Simulation summary

ordered Sn0.5Ge1.5SiN4 (Pm) (+4.5% shear strain between [010] and [001]) was studied in hybrid DFT (HSE06), where its calculated minimum direct energy gap equals 3.468 eV.
When LaFeO3 (Pnma) is measured, the volume is 12.10 Å³/atom (50 K, diffraction). lanthanum iron oxide (Imma) was studied in DFT (PBEsol), where its V/N equals 11 Å³ per atom.
hafnium monosilicide (Pm-3m) was studied in DFT (PBEsol) (remark: doubtful), where its ⟨vF⟩ equals 3.143 10⁵ m/s.
Within PET-OMat-S (machine-learned potential), scandium sesquiselenide (Pnma) (-2% biaxial strain in the (100) plane) is found to have a V/N of 21 Å³ per atom.
Within GLLB-SC, a two-dimensional (2D) nanosheet of Bi2Te2S (+1% biaxial strain in its plane) is found to have an electron band mass of 0.11 m_0.
NbWS3Se (P3m1) (-1.2% biaxial strain in the (0001) plane) was studied in PBE+D3(BJ), where its a equals 3.218 Å, its unit-cell parameter c equals 12.15 Å, its ρ equals 6.888 g/cc, its average nearest-neighbor distance equals 2.448 Å, its shortest Se–neighbor distance in the first coordination shell equals 2.532 Å and its d_max from Se to its first coordination shell equals 2.532 Å.
Pb4C3Ge (Amm2) (+2% uniaxial strain along [001], other dimensions held) was studied in revPBE+D3(BJ), where its DOS within ~0.2 eV of EF equals 0.172 states/eV per atom.
Within DFT (PBE), Sr2HfRuO6 (P4/mmm) (-1.5% biaxial strain in the (110) plane) is found to have a DOS within ~0.2 eV of EF of 0.262 states/eV per atom, a DOS spin polarization near EF of -44.78 %, a maximum spin magnetic moment on a single atom of 1.359 μB, an E_strained − E_unstrained of 8.074 meV atom⁻¹ and an average of the two in-plane principal stresses (tension taken as positive) of -6.328 GPa.
Within MACE-MPA-0 (machine-learned potential), Ga2PN (P-4m2) is found to have an elastic stiffness c44 of 43.42 GPa.
Within SevenNet-0 (machine-learned potential), Ru7Ir3 (P-6m2) is found to have a G_VRH of 41.56 GPa, a Young's modulus (Voigt–Reuss–Hill average) of 119.1 GPa, an elastic stiffness c11 of 346.5 GPa, an elastic stiffness c12 of 276.0 GPa, an elastic stiffness c13 of 262.7 GPa and an elastic stiffness c33 of 389.7 GPa.
TiMoGe2Si2 (F222) was studied in AM05, where its DOS within ~0.2 eV of EF equals 0.445 states/eV per atom.
Within DFT (PBEsol), Sc2InN3 (Immm) is found to have an a of 3.220 Å, a b lattice parameter of 4.539 Å, a unit-cell parameter c of 9.579 Å, a ρ of 5.853 g/cc, an average nearest-neighbor distance of 2.225 Å and a shortest In–neighbor distance in the first coordination shell of 2.270 Å.
BiMn2InO6 (R3) was studied in hybrid DFT (HSE06) (remark: doubtful: the step to a band edge, which was taken from another method's bands, may not hold here), where its calculated bandgap equals 0.4 eV.
Within PET-OMat-S+D3(BJ) (machine-learned potential), Y2Sc2InN5 (R3m) (+0.5% biaxial strain in the (0001) plane) is found to have an E_strained − E_unstrained of 0.800 meV atom⁻¹ and an average of the two in-plane principal stresses (tension taken as positive) of 1.986 GPa.
In experiments on SrCuO2 (P4/mmm), a = 3.926, c = 3.432 Å (powder). In experiments on SrCuO2 (Cmcm), the density is 5.32 g/cm³ (single crystal, X-ray density). Within DFT-LDA, infinite-layer SrCuO2 is found to have a ρ of 6.063 g/cc, an average nearest-neighbor distance of 2.085 Å, an a of 3.852 Å, a unit-cell parameter c of 3.381 Å and a mean distance between the strontium site and the 8 closest atoms of 2.563 Å.
SnSi2 (Fm-3m) was studied in DFT-LDA (remark: doubtful: it includes the strain energy of another functional's geometry), where its E_f equals 0.7 eV/atom.
A two-dimensional (2D) nanosheet of SnZrF6 (-0.5% biaxial strain in its plane) was studied in DFT (PBE), where its E_vac − E_CBM equals 2.0 eV.
IrNiSi (F-43m) was studied in DFT (r2SCAN), where its V/N equals 14 Å³ per atom.
Within DFT (r2SCAN), CsGeBrI2 (P4/mmm) is found to have a bulk modulus B0 of 22 GPa.
η2-AlCu (-2.4% biaxial strain in the (100) plane) was studied in DFT (PBE), where its DOS within ~0.2 eV of EF equals 0.214 states/eV per atom, its E_strained − E_unstrained equals 12.97 meV atom⁻¹ and its average of the two in-plane principal stresses (tension taken as positive) equals -5.997 GPa.
In experiments on unstrained SiC (P63mc), the volume is 10.34 Å³/atom (diffraction). Within PET-OMAD-S (machine-learned potential), wurtzite carborundum (+1.6% biaxial strain in the (10-10) plane) is found to have a V/N of 11 Å³ per atom.
Within PET-MAD-S 1.6+D3(BJ) (machine-learned potential), ordered Cd0.25Mg0.75S0.75Se0.25 (P3m1) is found to have a G_VRH of 18.63 GPa, a Young's modulus (Voigt–Reuss–Hill average) of 50.44 GPa, an elastic stiffness c11 of 83.74 GPa, an elastic stiffness c12 of 48.61 GPa, an elastic stiffness c13 of 40.04 GPa and an elastic stiffness c33 of 92.51 GPa.
ZrNbO4 (P-4m2) was studied in DFT-LDA, where its V/N equals 10 Å³ per atom.
Experiment gives OsSbS (P21/c) a density of 10.35 g/cm³ (arsenopyrite type, 298 K, X-ray density). Within DFT (PBEsol), OsSbS (P21/c) is found to have a ρ of 10.37 g/cc, an average nearest-neighbor distance of 2.420 Å, an a of 6.212 Å, a b lattice parameter of 6.133 Å, a unit-cell parameter c of 6.220 Å and an interaxial angle β in the conventional cell of 111.6 °.
SrGeCO (P3m1) was studied in DFT (PBEsol), where its E_f equals 0.1 eV/atom.
WTiO4 (Cmmm) (at 7.5 GPa) was studied in DFT (PBEsol), where its V/N equals 10 Å³ per atom.
ordered In0.5Al0.25Ga0.25Sb0.75As0.25 (Amm2) was studied in PET-OMat-S+D3(BJ) (machine-learned potential), where its V/N equals 30 Å³ per atom.
ordered Hg0.5Cd0.5Se0.5Te0.5 (Pmm2) was studied in PET-OMat-S (machine-learned potential) (remark: without LO-TO splitting), where its highest optical phonon frequency at Γ equals 156 cm^-1.
Na4MgCu (I422) was studied in DFT (PBEsol), where its ρ equals 1.802 g/cc, its average nearest-neighbor distance equals 3.054 Å, its a equals 7.856 Å, its unit-cell parameter c equals 5.369 Å and its mean distance between the copper site and the 2 closest atoms equals 2.685 Å.
Within DFT (PBEsol), VCr3B3C (Amm2) (+0.8% biaxial strain in the (001) plane) is found to have an a of 5.811 Å, a b lattice parameter of 2.958 Å, a unit-cell parameter c of 7.695 Å, a ρ of 6.312 g/cc, an average nearest-neighbor distance of 1.944 Å and a shortest V–neighbor distance in the first coordination shell of 2.166 Å.
K5AuO2I2 (Pbam) was studied in WC, where its electron band mass equals 0.68 m_0.
When PbS (Fm-3m) is measured, the volume is 26.15 Å³/atom (diffraction). galena (lead monosulfide) was studied in DFT (PBEsol), where its V/N equals 26 Å³ per atom.